Bi2FeO6Ti in #1 by r²SCAN+U and HSE06 -> largest shear thickness coupling k2 52.0 %, largest clamped film e31f 5.66 C/m², largest harvesting figure 52.3 GPa
Ba2GaNbO6 in Fm-3m by r²SCAN -> energy above hull 0.0 meV/atom, cohesive energy 5.98 eV/atom, density 6.76 g/cm³
As4HgIn4Se in #160, at a temperature of 600 K by r²SCAN+rVV10 -> median speed (heat carriers along the best direction) 1.4 km/s, median lifetime (heat carriers along the best direction) 5.7 ps
SrCaNF in R3m by r²SCAN -> refractive indices for light polarised (across c) 2.099, refractive indices for light polarised (along c) 1.910
CaF12Nb2 in #5 by r²SCAN+rVV10 and r²SCAN -> largest longitudinal e 0.06 C/m², largest longitudinal d 4.8 pC/N, largest shear d 13.5 pC/N, size of hydrostatic d 0.4 pC/N, largest longitudinal g 90.5 mV m/N, largest thickness coupling k2 0.2 %
half-Heusler BiLuNi in #216 by r²SCAN -> mean on site force constant (Lu) 130 N/m, mean on site force constant (Ni) 97 N/m, mean on site force constant (Bi) 145 N/m
Ca2PO3N in Pnma, holes by r²SCAN+SOC -> highest power factor over relaxation time (300 K) 8.9 ×10¹⁰ W/(m K² s), highest power factor over relaxation time (600 K) 20 ×10¹⁰ W/(m K² s), highest power factor over relaxation time (900 K) 28 ×10¹⁰ W/(m K² s)
NaBa3IrO6 in R-3c by r²SCAN -> volume 16.1 Å³/atom [measured: volume 16.02 Å³/atom (diffraction)]
ordered GaSb0.125As0.875 in #216 by r²SCAN (remark: without LO-TO splitting) -> highest zone-center phonon 260 cm-1
rhombohedral sodium hexafluoroarsenate by r²SCAN -> formation energy -2.58 eV/atom
Bi6Ca4O13 in #38 by r²SCAN (remark: without LO-TO splitting) -> highest zone-center phonon 670 cm-1
molybdenum trioxide in #33 by r²SCAN -> elastic constant (C11) 72.2 GPa, elastic constant (C12) -1.1 GPa, elastic constant (C13) 20.9 GPa, elastic constant (C22) 51.3 GPa, elastic constant (C23) -0.6 GPa, elastic constant (C33) 164 GPa
AgAsO6V in #15, at a temperature of 300 K by r²SCAN -> frequency below which heat is carried (50%) 64 cm-1, frequency below which heat is carried (90%) 174 cm-1
B4CeClH2O8 in #9 by r²SCAN+U -> formation energy -2.58 eV/atom
Ge3Ni2O8 in #12, at a temperature of 300 K by r²SCAN+U -> lattice thermal conductivity (a) 14 W/(m K), lattice thermal conductivity (b) 19 W/(m K), lattice thermal conductivity (c) 23 W/(m K)
GaNdPd in #62 by r²SCAN -> electron phonon coupling lambda 0.65, three lowest branches share of lambda 33 %, superconducting temperature without 4f moments 2.0 K, superconducting temperature anisotropic without 4f moments 2.0 K, superconducting temperature by McMillan's formula without 4f moments 2.2 K, superconducting temperature by Allen and Dynes formula without 4f moments 2.3 K